* zinc-blende GaAs [F-43m], +1% biaxial strain in the (110) plane: MACE-MPA-0 (machine-learned potential) energy relative to the unstrained structure 1.865 meV/atom, avg. in-plane stress (+ = tension) 1.246 GPa
* K3Sb2Cl9 [P321], -1.5% biaxial strain parallel to (0001): PBEsol electron effective mass m* 0.92 m_0
* CsHgBr3 [Pm-3m], [111] axis strained uniaxially by -1%: PBEsol cell volume per atom 34.0 Å3/atom [expt.: unstrained CsHgBr3 (Pm-3m): volume = 38.42 Å³/atom (diffraction)]
* Cd3SSeTe [P3m1]: Stillinger-Weber (force field) G_VRH 27.51 GPa, Hill-averaged Young's modulus 69.74 GPa, c11 85.95 GPa, c12 31.05 GPa, c13 30.03 GPa, c33 96.81 GPa
* Zn2In2O5 [P63/mmc]: rSCAN (remark: doubtful: it includes the strain energy of another functional's geometry) heat of formation -1.65 eV atom⁻¹
* TlTi5S8 [C2/m]: optB88-vdW density of states within about 0.4 eV of the Fermi energy 0.641 states/eV per atom
* Ge4SnSeTe4 [R3m]: LDA heat of formation -0.13 eV atom⁻¹
* FeNi [R-3m]: EAM (force field) cell volume per atom 10.6 Å3/atom [expt.: FeNi (P4/mmm): volume = 11.49 Å³/atom (diffraction)]
* fcc ruthenium metal: PBE (remark: doubtful) crystal density 12.16 g cm⁻³ [expt.: Ru (P63/mmc): density = 12370 kg/m³ (293 K)]
* MoSi2-type AlAu2 [I4/mmm]: PBEsol crystal density 14.46 g cm⁻³, mean NN distance 2.721 angstrom, lattice parameter a 3.323 angstrom, c-axis lattice parameter 8.757 angstrom, average distance from the Al site to its 10 nearest neighbors 2.778 angstrom
* Ba2Zr6BCl17 [I4/m], -2.4% biaxial strain parallel to (110): PBEsol cell volume per atom 23.9 Å3/atom [expt.: unstrained Ba2Zr6BCl17 (I4/m): volume = 25.01 Å³/atom (diffraction)]
* alpha-quartz beryllium difluoride [P3_121]: PBE lattice parameter a 4.864 angstrom, c-axis lattice parameter 5.322 angstrom, crystal density 2.148 g cm⁻³, mean NN distance 1.564 angstrom, shortest center-to-vertex distance in the F coordination polyhedron 1.564 angstrom, longest F–X distance (X = first-shell neighbor) 1.566 angstrom [expt.: a = 4.733, c = 5.179 Å (α-quartz type); BeF2 (amorphous, glass): density = 1.982 g/cm³]
* InSbSTe2 [R3m]: PBE+D3(BJ) (remark: doubtful) average ε_∞ 27.01, mean long-wavelength refractive index 5.197
* TiWCo6 [P4/mmm], +2.25% biaxial strain parallel to (001): r²SCAN density of states within about 0.2 eV of the Fermi energy 0.902 states/eV per atom
* ZnIn2GeO6 [R-3]: PBE (remark: doubtful) harmonic mean of the directional hole effective masses 1.352 m_0
* MnFe4Co2 [Fmm2], +0.8% biaxial strain parallel to (001): MEAM (force field) cell volume per atom 11.7 Å3/atom
* indium(II) sulfide, ultrathin sheet, biaxial strain ε_∥ = +1.5%: HSE06@PBE E_vac − E_CBM 4.34 eV
* MgAg2 [P6_3/mmc]: PBE (remark: doubtful: the k-mesh, or the interpolation on it, may be too coarse) density of states within about 0.4 eV of the Fermi energy 0.373 states/eV per atom
* Ti3W3C5 [Cm]: PET-OMat-S (machine-learned potential) softest optical mode frequency at q = 0 (negative if unstable) 107.7 cm-1
* high-temperature tetragonal niobium oxide phosphate, -2% biaxial strain parallel to (001): PET-OMat-S (machine-learned potential) (remark: without LO-TO splitting) highest phonon wavenumber at q = 0 (without LO–TO splitting) 1173 cm-1
* WPH [P-6m2], lattice parameters set to WPF values: PBEsol density of states within about 0.2 eV of the Fermi energy 0.609 states/eV per atom
* ZnHgSeTe [R3m]: PBEsol heat of formation -0.29 eV atom⁻¹
* Mg4GeSiO8 [P3m1]: PBE harmonic mean of the directional hole effective masses 3.572 m_0
* Al2AsSb [R3m]: WC calculated energy gap 0.40 eV
* Pt2Zn3 [P63/mmc]: PET-OMat-S (machine-learned potential) cell volume per atom 17.7 Å3/atom
* PtNi3Ge2Si2 [Pm]: PBEsol heat of formation -0.51 eV atom⁻¹
* hafnium zirconate [R-3m]: r²SCAN heat of formation -3.80 eV atom⁻¹
* GaCrP [P-62m]: RPBE density of states within about 0.2 eV of the Fermi energy 0.722 states/eV per atom, near-E_F spin polarization -3.71 %, maximum site-projected spin moment 0.647 μB
* SnSi4C5 [P3m1], [0001] axis strained uniaxially by -1%: MACE-MPA-0 (machine-learned potential) energy relative to the unstrained structure 1.564 meV/atom, uniaxial stress (tension positive) -4.360 GPa
* ScNiBi [F-43m], lattice parameters set to ScNiSb values: LDA maximum site-projected spin moment 0.000 μB, G_VRH 71.79 GPa, Hill-averaged Young's modulus 185.1 GPa, c11 260.7 GPa, c12 88.94 GPa
* MgSiAs2O8 [Amm2], [010] axis strained uniaxially by +1%: PBEsol energy relative to the unstrained structure 0.770 meV/atom, uniaxial stress (tension positive) 2.571 GPa
* Mg3In [Pm-3m], lattice parameters set to Ag3In values: revPBE density of states within about 0.2 eV of the Fermi energy 0.368 states/eV per atom, average band velocity magnitude at E_F 10.09 10⁵ m/s